First-principles data

r2SCAN+rVV10 gives HgBeCl3 (P-1, no. 2) a mean atomic volume of 23.4 Å3/atom.
r2SCAN meta-GGA gives SrSn4 (Cmcm, no. 63) a mean atomic volume of 29.0 Å3/atom. In the lab, it shows a volume of 28.32 Å³/atom (293 K, diffraction).
r2SCAN meta-GGA gives Tl2SrS2 (R-3m, no. 166) a mean atomic volume of 30.2 Å3/atom.
r2SCAN meta-GGA gives monoclinic Rb2KLuF6 a mean atomic volume of 19.3 Å3/atom.
r2SCAN meta-GGA predicts that Ti6OsSb (P4/mmm, no. 123) has a mean atomic volume of 16.8 Å3/atom.
DFT (PBE) gives CsAsI4 (Cmcm, no. 63) a mean atomic volume of 48.5 Å3/atom.
r2SCAN+rVV10 predicts that Ca3GeN (Pnma, no. 62) has a mean atomic volume of 22.0 Å3/atom. In the lab, Ca3GeN (Pm-3m) shows a volume of 21.53 Å³/atom (diffraction).
r2SCAN meta-GGA gives ZrPtSi (F-43m, no. 216) a mean atomic volume of 19.0 Å3/atom. In the lab, ZrPtSi (Pnma) shows a volume of 16.17 Å³/atom (295 K, diffraction).
DFT (PBEsol) gives CaLaN2H (R3m, no. 160) a mean atomic volume of 13.9 Å3/atom.
r2SCAN meta-GGA predicts that PaPtP (P3m1) has a mean atomic volume of 19.1 Å3/atom.
r2SCAN+rVV10 gives Ba2CdP2 (Cmc21, no. 36) a mean atomic volume of 30.2 Å3/atom.
r2SCAN meta-GGA gives LuP3O9 (C2221) a mean atomic volume of 12.3 Å3/atom. Experiment gives LuP3O9 (Cc) a volume of 14.19 Å³/atom (293 K, diffraction).
r2SCAN+rVV10 predicts that Rb2Na2BaP2 (R-3m) has a mean atomic volume of 30.2 Å3/atom.
DFT (PBE) gives VPtIn (F-43m, no. 216) a mean atomic volume of 19.3 Å3/atom.
r2SCAN meta-GGA gives SrAcAlO4 (I4mm, no. 107) a mean atomic volume of 13.3 Å3/atom.
r2SCAN meta-GGA gives Cd2V2O7 (C2/m) a mean atomic volume of 14.1 Å3/atom. Experiment gives Cd2V2O7 (P-1) a volume of 12.79 Å³/atom (296 K, diffraction).
r2SCAN meta-GGA gives BaSn2Bi (P4/mmm, no. 123) a mean atomic volume of 31.9 Å3/atom.
r2SCAN meta-GGA predicts that Cs2Hf2TaF15 (P4/m, no. 83) has a mean atomic volume of 24.3 Å3/atom.
r2SCAN meta-GGA predicts that RbInO2 (R-3m, no. 166) has a mean atomic volume of 15.5 Å3/atom.
r2SCAN meta-GGA predicts that LaScS3 (Cmcm, no. 63) has a mean atomic volume of 22.3 Å3/atom.
r2SCAN+rVV10 gives Ba2H2Te (P-3m1, no. 164) a mean atomic volume of 29.9 Å3/atom.
r2SCAN+D4 predicts that LuHI2 (R3m, no. 160) has a mean atomic volume of 25.8 Å3/atom.
r2SCAN meta-GGA predicts that ordered Mg1.5Cd1.5Ag6Al (R3, no. 146) has a mean atomic volume of 18.0 Å3/atom.
r2SCAN meta-GGA gives Ra2GeO4 (Pnma, no. 62) a mean atomic volume of 18.1 Å3/atom.
r2SCAN+rVV10 predicts that Na2InSn (P4/mmm, no. 123) has a mean atomic volume of 25.2 Å3/atom.
r2SCAN meta-GGA gives B2 RhAl (Pm-3m) a mean atomic volume of 13.2 Å3/atom.
r2SCAN+rVV10 gives CuMg2I5 (P21/m, no. 11) a mean atomic volume of 32.8 Å3/atom.
r2SCAN meta-GGA predicts that Co-åkermanite (Ca2CoSi2O7) has a mean atomic volume of 12.7 Å3/atom. Experiment gives it a volume of 12.89 Å³/atom (297 K, diffraction).
HSE06 hybrid DFT predicts that RaCa2F6 (Immm, no. 71) has a mean atomic volume of 16.2 Å3/atom.
r2SCAN meta-GGA predicts that CsBiP2Se6 (Pc, no. 7) has a mean atomic volume of 32.7 Å3/atom.
r2SCAN+rVV10 gives NiGeSe (Pmn21) a mean atomic volume of 16.5 Å3/atom.
DFT (PBEsol) predicts that CaCuO3 (Pm-3m) has a mean atomic volume of 10.5 Å3/atom.